[PBEsol+SOC] tetragonal PtNi3 (space group I4/mmm), spin-unpolarized: average DOS within approximately ±0.4 eV of the Fermi level = 2.002 states/eV per atom
[HSE06 hybrid DFT] B11 TiAg (space group P4/nmm), +0.8% uniaxial strain along [110]: volume = 17.3 Å^3/atom [experiment: unstrained TiAg (P4/mmm): volume 17.17 Å³/atom (diffraction)]
[r2SCAN meta-GGA] KNaMnCl6 (space group P312): volume = 28.2 Å^3/atom
[PET-OMat-S (machine-learned potential)] rhombohedral Sn5S2Se2Te (space group R3m) (remark: without LO-TO splitting): highest optical phonon frequency at Γ = 210 cm⁻¹
[PBE0-1/3] triclinic C36H30S6 (space group P-1): calculated band gap = 2.82 eV
[DFT-LDA] monoclinic Ge4SSe2Te (space group Pm), shear strain of +3% between the [010] and [100] directions: calculated band gap = 0.45 eV
[PET-OMat-S (machine-learned potential)] orthorhombic Na2PbI4 (space group Imma), Imma ordered phase, 46% dissimilar pairs: formation energy from the elements = -1.10 eV atom⁻¹
[PET-MAD-S 1.6 (machine-learned potential)] hexagonal TiAuGa (space group P-6m2) (remark: doubtful: it relaxed to a cell whose proportions differ from the given one's by over 8%): C44 = 60.43 GPa, highest Γ-point phonon frequency of the simulation cell = 240.4 cm⁻¹, ν (Hill average) = 0.330, longitudinal wave speed c_L in a polycrystal = 4.336 km/s, transverse acoustic velocity v_T in polycrystalline form = 2.182 km/s, Debye temperature from elastic constants = 284.4 K
[HSE06 hybrid DFT] monoclinic LiAlSiGeO6 (space group P2): calculated minimum direct band gap = 6.459 eV, orientationally averaged effective hole mass (harmonic average) = 2.401 m_e
[MGGAC] ScNbMn2 (space group P4/mmm) (remark: doubtful): average band velocity magnitude at E_F = 3.197 10⁵ m/s
[PBEsol+DMFT] monoclinic MoVPt2Te8 (space group P2): maximum long-time d-shell magnetic moment in the paramagnetic phase = 1.083 Bohr magnetons, largest instantaneous d-shell magnetic moment = 2.208 Bohr magnetons, ratio of the quasiparticle effective mass to the band mass = 1.756
[PBEsol+DMFT] orthorhombic CrBr2 (chromium(II) bromide) (space group Cmc2_1) (remark: not the ground state): maximum long-time d-shell magnetic moment in the paramagnetic phase = 4.001 Bohr magnetons, largest instantaneous d-shell magnetic moment = 4.059 Bohr magnetons
[HSE06 hybrid DFT] hexagonal LaFe2Ge (space group P6_3/mmc): average DOS within approximately ±0.2 eV of the Fermi level = 0.545 states/eV per atom, spin polarization near the Fermi level = -55.07 %, largest local spin magnetic moment μ_spin = 2.598 Bohr magnetons
[r2SCAN meta-GGA] rhombohedral ordered In0.5Ga0.5As (space group R-3m), biaxially strained by +0.75% in the (11-20) plane: lattice parameter c = 19.24 Å, density ρ = 6.588 g/cm³, nearest-neighbor distance averaged over all atoms = 2.712 Å, shortest As–X distance (X in the first shell) = 2.669 Å, distance from arsenic to the furthest atom in its first coordination sphere = 2.846 Å, strain perpendicular to the (11-20) plane = -0.730 %
[OFR2] Cd4SSe2Te (space group P4/mmm), at 3 GPa: average DOS within approximately ±0.2 eV of the Fermi level = 0.128 states/eV per atom
[HSE06 hybrid DFT] trigonal Cd3Zn5S6Te2 (space group P3m1), biaxially strained by +0.8% in the (0001) plane: calculated band gap = 1.20 eV